Formula, Space group, System, Theory, Remark, Result, measured
rhombohedral Bi, R-3m, +1.6% biaxial strain in the (11-20) plane, r2SCAN, -, unit-cell edge length a 4.578 Å; length of lattice vector c 12.56 Å; crystal density 9.255 g/cm3; mean nearest-neighbour distance 3.074 Å; min. Bi–1NN distance 3.074 Å; first-shell Bi bond distance (max.) 3.728 Å, "unstrained Bi (A7, R-3m): density 9.8 g/cm³ (293 K); unstrained Bi (hexagonal axes, R-3m): a = 4.547, c = 11.861 Å (polycrystal, phase in warm-pressed Si-Pb-Bi compact, X-ray diffraction)"
Au1 In2 Sn1, No. 6, -, HSE06, doubtful: it relaxed to a cell whose proportions differ from the given one's by over 8%, formation energy per atom -0.07 eV atom⁻¹, -
Cd1 Cl6 K2 Sr1, No. 225, -, r2SCAN, doubtful, harmonic mean of the directional hole effective masses 1.905 m0, -
Ge1 La1 P1 Ru2, No. 107, (001) plane strained biaxially by +2%, PBEsol+DMFT, -, largest long-lived d-shell local moment in the paramagnetic state 0.039 Bohr magnetons; instantaneous d-shell moment (maximum over sites) 1.461 Bohr magnetons; effective mass enhancement 1.071, -
Al1 Fe1 La2 O6, No. 87, (001) plane strained biaxially by +3%, HSE06, not the ground state, cell volume per atom 11.9 A^3/atom, -
SnSi4O9, C2, -, AM05, -, computed band-gap energy 3.50 eV, -
Bi1 O11 Sb1 Ti4, No. 8, -, HSE06, -, crystal density 5.647 g/cm3; mean nearest-neighbour distance 1.912 Å; unit-cell edge length a 14.80 Å; b 3.737 Å; length of lattice vector c 10.17 Å; conventional unit cell angle β 133.1 deg, -
Co1 Ir3, No. 221, -, HSE12s, "doubtful: a missing or small moment may come from starting with too little spin, or none", cell volume per atom 13.0 A^3/atom, -
LuNi2B2C, I4/mmm, +1.5% uniaxial strain along [001], r2SCAN, -, "DOS within ~0.2 eV of E_F 0.488 states/eV per atom; isotropically averaged Drude plasma energy 4.815 eV; ω_p (basal plane) 4.819 eV; ħω_p,c 4.807 eV; orientation-averaged ρλ product 9.525 10⁻¹⁶ Ω m²; ρ_0λ within the basal plane 9.712 10⁻¹⁶ Ω m²", "unstrained LuNi2B2C (I4/mmm): plasma energy 4 eV (single crystal), plasma energy 3.3 eV (in the basal plane, infrared reflectance), plasma energy 4 eV (quoted from Bommeli et al. 1997)"
AlSc3Ru2, P4/mmm, -, vdW-DF2, -, lowest zone-centre optic mode frequency (negative when imaginary) 99.55 1/cm, -
C1 Hf3 N3 Ti1, No. 107, -, LDA, doubtful: it includes the strain energy of another functional's geometry, formation energy per atom -1.91 eV atom⁻¹, -
MgGa4P4S, R3m, -, r2SCAN, doubtful, conduction-band effective mass 0.20 m0, -
Ni5 V1, No. 123, -, PBEsol, -, lowest zone-centre optic mode frequency (negative when imaginary) 114.3 1/cm, -
Mg1 Pd2, No. 227, -, optB86b-vdW, -, cell volume per atom 16.9 A^3/atom, -
In1 Sc1 Zr1, No. 194, -, PBEsol, -, lowest zone-centre optic mode frequency (negative when imaginary) 58.55 1/cm, -
C1 O1 Ti2, No. 123, -, r2SCAN, -, cell volume per atom 9.8 A^3/atom, -
MgZrO3, Imma, -, r2SCAN, -, cell volume per atom 11.8 A^3/atom, -
C1 Ge3 Si2, No. 156, (101̄0) plane strained biaxially by +1%, LDA, -, DOS within ~0.2 eV of E_F 0.102 states/eV per atom; strain energy E_s 2.141 meV per atom; mean in-plane normal stress in the tension-positive convention 2.037 GPa, -
Ti5Cu, Cmmm, -, PET-OMat-S (machine-learned potential), -, lowest zone-centre optic mode frequency (negative when imaginary) 115.7 1/cm, -
monoclinic LaNbO₄, -, -, HISS, -, computed band-gap energy 5.93 eV, "optical gap 4.35 eV (from a fit that allows for excitons, at an unstated temperature, by diffuse reflectance, on a powder)"
GaAl3AsSb3, P3m1, +1.2% uniaxial strain along [0001], PBEsol, -, "strain energy E_s 1.281 meV per atom; σ (uniaxial, tension positive) 1.260 GPa", -
AgCuAl2Se4, I-42m, -, PBEsol, -, bulk modulus K 68 GPa, -
As1 Bi4 Hf4 Sb3, No. 107, -, r2SCAN, -, crystal density 10.78 g/cm3; mean nearest-neighbour distance 2.918 Å; unit-cell edge length a 5.940 Å; length of lattice vector c 17.37 Å; mean nearest-neighbour (NN) distance of arsenic for a coordination number of 5 3.024 Å; mean nearest-neighbour (NN) distance of antimony for a coordination number of 5 3.051 Å, -
KHF2, R-3m, -, DD-r2SCANH, -, computed minimum direct band gap 13.30 eV, -
Ba1 F1 Mg1 O4 P1, No. 15, -, r2SCAN, -, conduction-band effective mass 0.46 m0, -
CsLi2AsBr6, R-3, -, PBEsol, -, VRH shear modulus G 6.94 GPa; Young's modulus E in the Hill approximation 17.76 GPa; C11 29.81 GPa; C12 8.89 GPa; C13 5.95 GPa, -
Al1 Te1, No. 160, at p = 8 GPa, rev-vdW-DF2, doubtful: two programs disagree under rev-vdW-DF2, in-plane (⊥ c) lattice thermal conductivity at room temperature 8.211 W/(m K), -
Pb2 Se1 Te1, No. 25, uniaxial strain ∥ [010]: +2.4%, optB88-vdW, -, "strain energy E_s 6.001 meV per atom; σ (uniaxial, tension positive) 2.346 GPa", -
CaMn2Si2N, I4/mmm, -, r2SCAN, not the ground state, DOS within ~0.2 eV of E_F 0.516 states/eV per atom; spin polarization near E_F -42.75 %; largest local spin magnetic moment μ_spin 2.586 Bohr magnetons, -
Cl2 Ga1 I1, No. 12, -, HSE06+D3, -, min. I–1NN distance 2.462 Å; first-shell I bond distance (max.) 2.462 Å, -
SrCu2SiS3Se, P1, -0.8% biaxial strain in the (001) plane, M08-HX, -, computed minimum direct band gap 5.075 eV, -
Au4 Cs3 I2 Rb3, No. 12, -, r2SCAN, -, conduction-band effective mass 0.54 m0, -